According to Stillinger-Weber (force field), Hg4SeTe2S (space group Pm) (Pm order with 46% unlike pairs) has a volume per atom of 29.9 Å³/atom.
At the MACE-MPA-0 (machine-learned potential) level, manganese ditelluride (space group Pa3̄) (+1.5% biaxial strain in the (110) plane) shows an energy difference ΔE with respect to the unstrained lattice of 2.182 meV atom⁻¹ and an average in-plane normal stress (+ tensile, − compressive) of 0.912 GPa.
According to rVV10, InSbSe3 (space group R3m) (+1.5% biaxial strain in the (0001) plane) has a calculated band gap E_g of 0.40 eV. As measured, unstrained InSbSe3 (Pnma) has a band gap of 0.92 eV (optical measurement).
At the DFT (PBE) level, hexagonal GdH₃O₃ shows an a of 6.415 Å, a cell length c of 3.621 Å, a ρ_calc of 5.359 g/cm³, an average nearest-neighbor distance ⟨d_NN⟩ of 1.187 Å, a shortest Gd–X distance (X in the first shell) of 2.465 Å and a maximum distance from Gd to its first-shell neighbors of 2.816 Å. In the lab, it shows a = 6.3, c = 3.61 Å (hexagonal) and a density of 5.56 g/cm³.
At the PW91 level, β-Ge3N4 (space group P63/m) (+1% biaxial strain in the (0001) plane, other dimensions held) shows a calculated smallest valence-to-conduction band gap at the same k-point of 1.408 eV.
According to GLLB-SC, CdBa₃F₈ (space group Pm3̄m) has a calculated smallest valence-to-conduction band gap at the same k-point of 8.785 eV.
According to DFT (PBE), PdCs₂As₂ (space group Cmcm) has an a of 7.176 Å, a b of 15.35 Å, a cell length c of 6.463 Å, a ρ_calc of 4.872 g/cm³ and an average nearest-neighbor distance ⟨d_NN⟩ of 2.933 Å.
According to DFT (PBEsol), φ-In₂Ag (space group I4/mcm) has a volume per atom of 21.6 Å³/atom. In the lab, it shows a volume of 22.17 Å³/atom (diffraction).
At the HSE06@PBE level, alpha-CsCl (space group Pm-3m) (-0.75% biaxial strain in the (110) plane) shows a calculated smallest valence-to-conduction band gap at the same k-point of 6.304 eV. In experiments on unstrained CsCl (CsCl type, Pm-3m), the band gap is 8.3 eV (mostly low-temperature values).
According to PET-OMAD-S (machine-learned potential), VTa₃O₁₀ (space group Pm) (at 6 GPa) has a volume per atom of 12.5 Å³/atom.
According to DFT (PBE), MgHgS₂ (space group Cm) has a formation energy per atom of -0.79 eV/atom.
At the r2SCAN+rVV10 level, a nanosheet of manganese telluride shows an electronic density of states near the Fermi level (within about 0.2 eV) of 0.983 states/eV per atom, a spin polarisation near the Fermi level of -69.97 % and a largest local spin magnetic moment μ_spin of 2.801 μ_B.
At the AM05 level, Al3As2Sb (space group I-4m2) (-1.5% uniaxial strain along [001]) (remark: doubtful) shows a m_e* of 0.35 mₑ.
At the DFT (PBE) level, AlGa₂ScN₄ (space group Pm) (+2% uniaxial strain along [010]) shows an a of 5.226 Å, a b of 3.333 Å, a cell length c of 5.643 Å, a ρ_calc of 4.517 g/cm³, an average nearest-neighbor distance ⟨d_NN⟩ of 1.953 Å and a shortest Al–X distance (X in the first shell) of 1.889 Å.
According to PBE+D3(BJ), MoWS₂Se₂ (space group Cm) has a lowest optical phonon frequency at Γ (imaginary shown as negative) of 117.5 cm^-1, a relative permittivity ε_r (electronic contribution, averaged over directions) of 13.32 and a n_avg (long-wavelength limit, mean over directions) of 3.649.
According to r2SCAN meta-GGA, barium hydride (space group Fm3̄m) has a lowest optical phonon frequency at Γ (imaginary shown as negative) of 536.8 cm^-1.
At the DFT-LDA level, titanium disulfide (space group P3̄m1) (+1% biaxial strain in the (0001) plane) (remark: doubtful) shows an electronic density of states near the Fermi level (within about 0.2 eV) of 0.191 states/eV per atom.
According to DFT (PBEsol), CdZnSeTe (space group P3m1) (-1% biaxial strain in the (0001) plane) has a perpendicular strain ε_⊥ along the (0001) normal of 0.706 %.
According to r2SCAN meta-GGA, FeSi-type chromium monosilicide has an electronic density of states near the Fermi level (within about 0.2 eV) of 0.959 states/eV per atom.
At the r2SCAN meta-GGA level, Co₇PtGe₇Si (space group Cm) shows an electronic density of states near the Fermi level (within about 0.4 eV) of 0.509 states/eV per atom.
At the HSE03 level, ZnGeTi₂O₆ (space group R3) shows a calculated band gap E_g of 2.22 eV.
At the DFT (PBEsol) level, fluorite-type platinum dialuminide (space group Fm3̄m) (+1% biaxial strain in the (001) plane) shows a lowest optical phonon frequency at Γ (imaginary shown as negative) of 233.9 cm^-1.
At the DFT (PBE) level, TiBi₂ZnO₆ (space group P4/mmm) shows a formation energy per atom of -1.54 eV/atom.
At the DFT (PBEsol) level, AlInAs₂ (space group P3̄m1) shows a lowest optical phonon frequency at Γ (imaginary shown as negative) of 88.02 cm^-1.